Simulation summary

Compound & Space group & Case & Theory & Remark & Result & measured \\
\hline
Fe7Co2 & P-3m1 & - & GGA-PBEsol & - & volume per atom 11 A^3/atom & - \\
AcFI2 & - & sheet & HISS & - & electron affinity (EA) 2.9 eV & - \\
Ge$_{2}$Bi$_{2}$S$_{2}$Te$_{3}$ & #160 & neutral Te vacancy defect (next to 3 Ge), 36-atom cell, from the pure elements & HSE & doubtful: it includes the strain energy of another functional's geometry & E$_{f}$ 2.5 eV & - \\
ordered Hf$_{0.5}$Ti$_{0.5}$Te$_{2}$ & #10 & In-on-Hf substitution, 1 in 4 & SG4 & - & density of electronic states g(E) within roughly 0.4 eV on either side of the Fermi level 0.453 states/eV per atom & - \\
lithium thioantimonite & #148 & Si-on-Sb substitution, 1 in 4 & GGA-PBEsol & - & theoretical energy of the lowest unoccupied state relative to the highest occupied state 0.597 eV & - \\
yttrium phosphate & #180 & - & HSE & - & theoretical band gap E$_{g}$ 6.3 eV & YPO4 (I41/amd): optical gap 8.55 eV (powder, 7 K, exciton peak in VUV luminescence excitation spectrum) \\
BaY$_{4}$In$_{5}$ & #123 & - & GGA-PBEsol & - & volume per atom 27 A^3/atom & - \\
AgBi$_{3}$O$_{4}$Br$_{2}$ & #38 & Ge-on-Bi substitution (site 2 of 3), 1 in 9 & HSE & - & unit-cell parameter a 5.522 Å; b-axis length 5.538 Å; unit-cell parameter c 12.70 Å; average distance from the dopant site to its 4 nearest neighbors 1.904 Å; lattice volume change on a per-atom basis -1.236 % & - \\
Ba$_{2}$TiMnSe$_{6}$ & #164 & - & LAK & - & density of electronic states g(E) within roughly 0.4 eV on either side of the Fermi level 0.273 states/eV per atom; electron spin polarization in an energy window around E$_{F}$ 47.22 %; largest atomic spin magnetic moment 3.441 Bohr magnetons & - \\
NiSn$_{4}$ & #125 & (100) surface, 9.4 Å film & HSE & - & density of electronic states g(E) within roughly 0.2 eV on either side of the Fermi level 0.323 states/eV per atom & - \\
Ca$_{3}$PbAg$_{4}$Bi$_{4}$ & #8 & - & HSE & - & density of electronic states g(E) within roughly 0.4 eV on either side of the Fermi level 0.065 states/eV per atom & - \\
LiLuF4 & I41/a & - & WC & - & electron effective mass 0.55 m0 & - \\
HfZr2N & Immm & neutral O interstitial, 36-atom cell & SG4 & - & density of electronic states g(E) within roughly 0.4 eV on either side of the Fermi level 0.563 states/eV per atom & - \\
Sr$_{4}$NbSb$_{3}$O$_{14}$ & #8 & - & LAK & doubtful: it includes the strain energy of another functional's geometry & enthalpy of formation -2.6 eV/atom & - \\
RbNbI$_{2}$Cl$_{4}$ & #2 & - & PET-OMAD-S (machine-learned potential) & - & compression modulus 7 GPa & - \\
molybdenum & - & slab cut parallel to the (001) plane, about 8 Å thick, with Fe for the outermost Mo & HSE & - & magnetic moment 0.4 Bohr magnetons per atom & - \\
Hf$_{3}$Co$_{2}$Ga$_{4}$ & #143 & neutral Hf antisite on the Ga site (12-fold site), 27-atom cell, from the pure elements & DFT-LDA & doubtful: it includes the strain energy of another functional's geometry & E$_{f}$ 0.7 eV & - \\
NiCu2Al & P4/mmm & - & OFR2 & - & density of electronic states g(E) within roughly 0.4 eV on either side of the Fermi level 0.422 states/eV per atom & - \\
ordered PbS$_{0.75}$Se$_{0.25}$ & #2 & neutral Se antisite on the S site (site 2 of 4), 32-atom cell, from the pure elements & vdW-DF3-opt2 & doubtful: it includes the strain energy of another functional's geometry & E$_{f}$ 0.2 eV & - \\
TiPt$_{2}$Cu & #139 & - & r²SCAN & - & density of electronic states g(E) within roughly 0.4 eV on either side of the Fermi level 0.397 states/eV per atom & - \\
MnPt$_{5}$Ni$_{6}$ & #65 & - & GAM & - & density of electronic states g(E) within roughly 0.4 eV on either side of the Fermi level 1.233 states/eV per atom; electron spin polarization in an energy window around E$_{F}$ -51.40 %; largest atomic spin magnetic moment 3.709 Bohr magnetons & - \\
kotulskite (palladium monotelluride) & #194 & - & r2SCAN-L & - & density of electronic states g(E) within roughly 0.4 eV on either side of the Fermi level 0.545 states/eV per atom & - \\
Pb3SeTe2 & P-1 & neutral Te interstitial, 24-atom cell & GGA-PBEsol & - & theoretical energy of the lowest unoccupied state relative to the highest occupied state 0.132 eV; theoretical largest gap near E$_{F}$ 0.205 eV & - \\
TaPtAl & F-43m & - & PET-OMat-S (machine-learned potential) & - & G$_{H}$ 68.23 GPa; E$_{VRH}$ 179.9 GPa; c$_{11}$ 242.0 GPa; c$_{12}$ 126.0 GPa; c$_{44}$ 76.08 GPa; VRH Poisson's ratio 0.318 & - \\